Simulation summary

Calculations on ordered Ba<sub>0.5</sub>Sr<sub>0.5</sub>Bi<sub>5</sub> in C2/m, #12 (+4.5% shear deformation between [010] and [100]) with r²SCAN (remark: doubtful: it relaxed to a cell whose proportions differ from the given one's by over 8%) yield a DOS near E<sub>F</sub> (about ±0.4 eV) of 0.425 states/eV per atom, a strain-induced change in total energy of 2.471 meV atom⁻¹ and a shearing stress of 0.501 GPa.
With MGGAC, we obtain for Hf<sub>3</sub>ZrTi<sub>2</sub>Au<sub>3</sub>Cu<sub>3</sub> in Cmm2, #35 a DOS near E<sub>F</sub> (about ±0.4 eV) of 0.499 states/eV per atom.
With r2SCAN+SOC, we obtain for ordered ZrSi<sub>1.75</sub>Ge<sub>0.25</sub> in Cm, #8 a DOS near E<sub>F</sub> (about ±0.4 eV) of 0.269 states/eV per atom and a ΔH<sub>mix</sub> relative to ZrSi<sub>2</sub> (Cmcm) and ZrGe<sub>2</sub> (Cmcm) of 8.457 meV atom⁻¹.
With PBEsol+D3(BJ)+SOC, we obtain for LiSeS<sub>7</sub> in Cm, #8 a DOS near E<sub>F</sub> (about ±0.4 eV) of 0.265 states/eV per atom.
Calculations on SnZr<sub>3</sub>STe<sub>7</sub> in P3m1, #156 ((0001) plane strained biaxially by -3.6%, remaining dimensions unchanged) with r2SCAN+rVV10 yield a DOS near E<sub>F</sub> (about ±0.4 eV) of 0.325 states/eV per atom, a strain-induced change in total energy of 28.00 meV atom⁻¹ and a half-trace of the in-plane stress tensor (compression negative) of -4.158 GPa.
With vdW-DF3-opt1, we obtain for ZrSe in P4/nmm, #129 a DOS near E<sub>F</sub> (about ±0.4 eV) of 0.600 states/eV per atom.
Calculations on Pt4Ge in Cmmm with PBEsol yield a DOS near E<sub>F</sub> (about ±0.4 eV) of 0.580 states/eV per atom and an ω<sub>max</sub>(Γ) of the simulation cell of 263.5 cm^-1.
With PBEsol, we obtain for La<sub>2</sub>Ni<sub>4</sub>AsPN<sub>2</sub> in Amm2, #38 a DOS near E<sub>F</sub> (about ±0.4 eV) of 0.671 states/eV per atom, a shear modulus (VRH average) of 86.81 GPa, a Young's modulus E in the Hill approximation of 221.2 GPa, an ω<sub>max</sub>(Γ) of the simulation cell of 542.9 cm^-1, a ΔH<sub>mix</sub> relative to LaNi<sub>2</sub>AsN (Cmcm) and LaNi<sub>2</sub>PN (Cmcm) of -0.349 meV atom⁻¹ and a ν (Hill average) of 0.274.
With WC, we obtain for TiSi<sub>4</sub>TaC<sub>6</sub> in P3m1, #156 (remark: doubtful: the average over energy may be far from the value at the Fermi level itself, and can even change the other way) a DOS near E<sub>F</sub> (about ±0.4 eV) of 0.174 states/eV per atom.
With r²SCAN, we obtain for WPO<sub>4</sub> in Amm2, #38 a DOS near E<sub>F</sub> (about ±0.4 eV) of 0.303 states/eV per atom and an ω<sub>max</sub>(Γ) of the simulation cell of 1016 cm^-1.
Calculations on Sc<sub>6</sub>In<sub>2</sub>CN in Fm-3m, #225 with LDA yield a DOS near E<sub>F</sub> (about ±0.4 eV) of 0.347 states/eV per atom, a shear modulus (VRH average) of 93.23 GPa, a Young's modulus E in the Hill approximation of 221.7 GPa, an ω<sub>max</sub>(Γ) of the simulation cell of 544.9 cm^-1, a ΔH<sub>mix</sub> relative to Sc<sub>3</sub>InN (Pm-3m) and Sc<sub>3</sub>InC (Pm-3m) of -8.672 meV atom⁻¹ and a ν (Hill average) of 0.189.
Calculations on ruthenium ditelluride (RuTe<sub>2</sub>) in Pa-3, #205 (pressurized to 1 GPa) with PBEsol yield a DOS near E<sub>F</sub> (about ±0.4 eV) of 0.647 states/eV per atom, a shear modulus (VRH average) of 85.14 GPa, a Young's modulus E in the Hill approximation of 211.7 GPa, a C<sub>11</sub> of 283.1 GPa, a C<sub>12</sub> of 64.41 GPa and a C<sub>44</sub> of 71.98 GPa.
Calculations on Ta3W3Li4 in Amm2 with HISS yield a DOS near E<sub>F</sub> (about ±0.4 eV) of 0.558 states/eV per atom.
With HSE06, we obtain for VAu4 in C2/m a DOS near E<sub>F</sub> (about ±0.4 eV) of 0.229 states/eV per atom and a maximum atom-resolved spin moment of 2.564 Bohr magnetons. Measurements on VAu4 (I4/m) find an ordered moment of 1 μB (for V, pulsed-field magnetization).
With r²SCAN, we obtain for InAlB<sub>2</sub>Sb<sub>2</sub>P<sub>2</sub> in Pmm2, #25 a DOS near E<sub>F</sub> (about ±0.4 eV) of 0.312 states/eV per atom and an ω<sub>max</sub>(Γ) of the simulation cell of 702.6 cm^-1.
Calculations on Rh<sub>3</sub>Cu<sub>6</sub>InSn<sub>2</sub> in C2/m, #12 with PBEsol yield a DOS near E<sub>F</sub> (about ±0.4 eV) of 0.366 states/eV per atom.